DFT results

- monoclinic BaPt<sub>4</sub>Pd<sub>8</sub> in C2/m, neutral native platinum interstitial, 26-atom supercell, referenced to the pure elements: MACE-MPA-0 (machine-learned potential) formation energy 1.95 eV
- orthorhombic CrFCl<sub>2</sub> in Immm, chlorine-site selenium, site fraction 1/16: HSE06 calculated widest gap near the Fermi level 2.394 eV, calculated gap between filled and empty levels 2.394 eV, net spin moment of the cell 1 μB, largest spin moment on one atom 2.595 μB
- As2Se3 in P-3m1: LDA volume 22.2 Å³ per atom [experiment: As2Se3 (P21/c): volume 25.62 Å³/atom (diffraction)]
- SrYAgSe3 in Cmcm, S substituting for Se (5-fold site), 1 in 18: r2SCAN+D3(BJ)-ATM+SOC (remark: doubtful: it includes the strain energy of another functional's geometry) substitution energy -0.27 eV
- triclinic Sb<sub>2</sub>SnSe<sub>5</sub> in P1: r2SCAN+D3(BJ) volume 33.3 Å³ per atom
- Ca4GeS5 in I4, (100) surface, 17.7 Å film: r2SCAN mean distance to the nearest neighbour 2.660 Å, distance between the film's outermost nuclei 17.13 Å, shortest distance between two atoms 2.337 Å
- orthorhombic Cd<sub>2</sub>HgO<sub>3</sub> in Imm2, (010)-oriented surface, t<sub>film</sub> = 16.2 Å: HISS+SOC ionization potential 6.80 eV
- tetragonal HfNi<sub>6</sub>Sb in P4/mmm, hafnium-site zirconium, site fraction 1/4: HSE06 density of states within about 0.4 eV of the Fermi level 0.355 states/eV per atom